Calculations on Al2SeS [Pmn21] (+1.6% uniaxial strain along [100]) with PBE yield a calculated direct gap E_g,dir of 1.741 eV.

Calculations on cubic ThO2 (thoria) [Fm-3m, No. 225] ([001]–[110] shear strain: +1.8%) with vdW-DF-cx yield a calculated direct gap E_g,dir of 4.502 eV. Experimentally, unstrained ThO2 (Fm-3m) has a band gap of 5.5 eV (approximate).

Calculations on 10H-ZnS [P63mc] with HSEsol yield a calculated direct gap E_g,dir of 3.107 eV. In the lab, ZnS (zincblende, F-43m) shows a band gap of 3.54 eV (300 K, direct).

With r2SCAN, we obtain for trigonal SnGe2SeTe2 [P3m1, No. 156] a calculated direct gap E_g,dir of 0.679 eV.

With HSE06@PBE, we obtain for hexagonal GaLuO3 [P6_3/mmc, No. 194] (under biaxial strain of +0.5% in the (0001) plane) a calculated direct gap E_g,dir of 4.730 eV.

Calculations on monoclinic ordered Ge0.5Si0.5O2 [P2_1, No. 4] ([001]–[010] shear strain: +2.25%) with HSE06@PBE yield a calculated direct gap E_g,dir of 5.899 eV.

With HSE06, we obtain for cubic hafnia a calculated direct gap E_g,dir of 5.330 eV. Measurements on HfO2 (phase not stated) find a smallest direct gap of 5.9 eV.

Calculations on cubic GeTe [Fm-3m] with PBEsol yield a calculated direct gap E_g,dir of 0.197 eV.

Calculations on trigonal ordered MgS0.5Te0.5 [P3m1, No. 156] with PBEsol0 yield a calculated direct gap E_g,dir of 2.916 eV.

Calculations on tetragonal AlGa2As3 [I-4m2, No. 119] (under biaxial strain of +2% in the (001) plane) with GW (G₀W₀@PBE) yield a calculated direct gap E_g,dir of 1.069 eV.

Calculations on S [Pnnm] with LDA yield a calculated direct gap E_g,dir of 1.734 eV.

Calculations on CdZnTe2 [P3m1] with PBE yield a calculated direct gap E_g,dir of 0.811 eV.

Calculations on trigonal PtSn2S5Se [P3m1, No. 156] with GW (G₀W₀@PBE) yield a calculated direct gap E_g,dir of 1.888 eV.

Calculations on hexagonal GaN (gallium(III) nitride) [P6_3/mmc, No. 194] with GW (G₀W₀@PBE) yield a calculated direct gap E_g,dir of 2.718 eV. In the lab, GaN (2H, P63mc) shows a band gap of 3.4 eV.

With HSE06@PBE, we obtain for monoclinic AlTaO4 (aluminium tantalate) [C2/c, No. 15] (ε_biax = +2.25% in the (001) plane, all other strains zero) a calculated direct gap E_g,dir of 5.276 eV.

Calculations on orthorhombic zinc germanium nitride (ε_biax = +3% in the (001) plane, all other strains zero) with HSE06@PBE yield a calculated direct gap E_g,dir of 2.753 eV. Experimentally, unstrained ZnGeN2 (beta-NaFeO2-type orthorhombic, Pna21) has a band gap of 3.4 eV (powder, UV-vis diffuse reflectance).

Calculations on monoclinic In2Sc5N7 [C2/m, No. 12] with r²SCAN+rVV10 yield a calculated direct gap E_g,dir of 1.265 eV.

Calculations on SrMg2As2 [P-3m1] with LDA yield a calculated direct gap E_g,dir of 1.606 eV.

With revPBE, we obtain for cubic AuYNa2F6 [Fm-3m, No. 225] a calculated direct gap E_g,dir of 1.396 eV.

Calculations on cubic ZrNF (zirconium nitride fluoride) [F-43m, No. 216] (uniaxial strain ε = -1% along [001]) with GW (G₀W₀@PBE) yield a calculated direct gap E_g,dir of 4.897 eV.

With HSE06@PBE, we obtain for monoclinic Y2GeSiO7 [C2/m, No. 12] (uniaxial strain ε = -2% along [100]) a calculated direct gap E_g,dir of 6.290 eV.

Calculations on SnGeTe2 [C2/m] (+1.5% biaxial strain in the (100) plane) with r2SCAN yield a calculated direct gap E_g,dir of 0.379 eV.

Calculations on tetragonal Pb3STe2 [I4/mmm, No. 139] (uniaxial strain ε = -1.2% along [001]) with HSE06@PBE yield a calculated direct gap E_g,dir of 0.452 eV.

With HSE06, we obtain for double perovskite NbScBa2O6 (under biaxial strain of -1.6% in the (001) plane) a calculated direct gap E_g,dir of 4.227 eV.

With GW (G₀W₀@LDA), we obtain for tetragonal ordered Mg0.5Hg0.5I2 [P-4m2, No. 115] (under biaxial strain of -0.75% in the (001) plane) a calculated direct gap E_g,dir of 2.927 eV.

With PBE, we obtain for Ba3HfTi2O9 [Pmm2] (+2.4% biaxial strain in the (100) plane, other dimensions held) a calculated direct gap E_g,dir of 2.545 eV.

Calculations on ZrTiO4 [Cmmm] with GW (G₀W₀@PBEsol) yield a calculated direct gap E_g,dir of 3.799 eV. Measurements on ZrTiO4 (alloy, Pbcn) find a band gap of 3.65 eV (diffuse reflectance at room temperature).

Calculations on cubic SnO2 (stannic oxide) [Fd-3m, No. 227] with HSEsol yield a calculated direct gap E_g,dir of 3.438 eV. As measured, SnO2 (P42/mnm) has a band gap of 3.5 eV (approximate).

Calculations on monoclinic Hg2CdTe3 [C2, No. 5] with PBE0@PBE yield a calculated direct gap E_g,dir of 1.579 eV.

Calculations on cubic STO (same cell size and shape as BaTiO3) with GW (G₀W₀@LDA) yield a calculated direct gap E_g,dir of 3.460 eV. In the lab, unstrained SrTiO3 (cubic perovskite, Pm-3m) shows a smallest direct gap of 3.75 eV.

Calculations on tetragonal CdBaAsF [P4/nmm, No. 129] (same cell size and shape as BaCdPF) with r2SCAN yield a calculated direct gap E_g,dir of 1.379 eV.

Calculations on luzonite Ga0.75Al0.25As [P-43m, No. 215] (at 4 GPa) with HSE06 yield a calculated direct gap E_g,dir of 2.041 eV. When Ga0.75Al0.25As (alloy, F-43m) is measured, the band gap is 1.81 eV (film, 300 K, direct, reflectivity).